zircon LuVO$_4$, under uniaxial strain of +4.5% in the [001] direction, other dimensions fixed | PBE (remark: without LO-TO splitting) | highest zone-center phonon 850 cm⁻¹; vs expt.: unstrained LuVO4 (I41/amd): highest zone-centre phonon = 899 cm⁻¹ (Raman)
CuPt-type InGaP$_2$, +2% biaxial strain parallel to (0001) | PBE (remark: without LO-TO splitting) | highest zone-center phonon 332 cm⁻¹; vs expt.: unstrained InGaP2 (alloy, F-43m): highest zone-centre phonon = 372 cm⁻¹ (infrared transmission)
Sr$_2$GaVO$_6$ (space group #225) | PET-OMat-S+D3(BJ) (machine-learned potential) (remark: without LO-TO splitting) | highest zone-center phonon 805 cm⁻¹
HfZr2TiSi8 (space group Cm) | PET-MAD-S 1.6 (machine-learned potential) (remark: without LO-TO splitting) | highest zone-center phonon 451 cm⁻¹
TiS$_2$ (space group #164) | optB88-vdW (remark: without LO-TO splitting) | highest zone-center phonon 358 cm⁻¹
TaSnS2 (space group P63/mmc) | PBE (remark: without LO-TO splitting) | highest zone-center phonon 377 cm⁻¹
Zn$_2$STe (space group #115) | PET-OMAD-S (machine-learned potential) (remark: without LO-TO splitting) | highest zone-center phonon 266 cm⁻¹
Mg$_2$SnGeO$_6$ (space group #146) | SevenNet-0 (machine-learned potential) (remark: without LO-TO splitting) | highest zone-center phonon 628 cm⁻¹